Calculated properties

ZrTiGe2O8 [P2], Al substituting for Ge (site 1 of 2), 1 in 4 by DFT-LDA (remark: doubtful: the moment doesn't fit the electron count, so bands are partly filled on this k-mesh) → total spin magnetic moment of the cell 0.547 μB, highest spin moment of any atom 0.062 μB
In3Ga2Al2As7 [P1], neutral In-on-Ga antisite (site 2 of 2), 28-atom cell, from the pure elements by r2SCAN meta-GGA → formation enthalpy 0.15 eV
(10$\bar{1}$0)-oriented YNiSn surface [P$\bar{6}$2m], film 12.5 angstroms in thickness by DFT (PBEsol) → density of states within about 0.2 eV of the Fermi energy 0.650 states/eV per atom
Mg3Cd3STe5 [P3m1] by PBEsol+D3(BJ) → calculated maximum gap around the Fermi energy 0.675 eV, calculated gap between the highest occupied and lowest unoccupied levels 0.675 eV
Co$_4$In$_3$Sn$_4$Pb [Amm2] by r2SCAN meta-GGA → average distance from Pb to its 4 nearest neighbors 2.780 Å
lead dioxide [Pnnm] by DFT (PBEsol) → average volume per atom 14.2 A^3/atom [measured: PbO2 (P42/mnm): volume = 13.87 Å³/atom (diffraction)]
(100)-oriented Sc$_2$HfGe$_2$ surface [P4/mbm], film 14.2 angstroms in thickness by MVS → density of states within about 0.2 eV of the Fermi energy 0.908 states/eV per atom
BaIrSbO6 [P312], (11-20) surface, 8.0 Å film by r2SCAN meta-GGA → mean nearest-neighbour (NN) spacing 1.972 Å, height difference between the highest and lowest nuclei in the film 7.724 Å, closest atom–atom distance 1.744 Å
(010)-oriented VRh$_5$ surface [Cmmm], film 22.5 angstroms in thickness by LDA (VWN) (remark: doubtful: it includes the strain energy of another functional's geometry) → surface energy per unit area 2.70 J m-2
Ba$_2$CdH$_6$ [I4/mmm] by HSE06 hybrid DFT → calculated maximum gap around the Fermi energy 2.098 eV, calculated gap between the highest occupied and lowest unoccupied levels 2.098 eV
(11$\bar{2}$0)-oriented Ni$_3$Ag$_3$Sn$_2$ surface [R$\bar{3}$m], film 4.3 angstroms in thickness by HSE06 hybrid DFT → WF 4.22 eV
Sc$_2$TaNbGe$_2$ [P$\bar{4}$m2] by MACE-MPA-0 (machine-learned potential) → lowest ω$_{opt}$(Γ) (< 0 if imaginary) 106.9 1/cm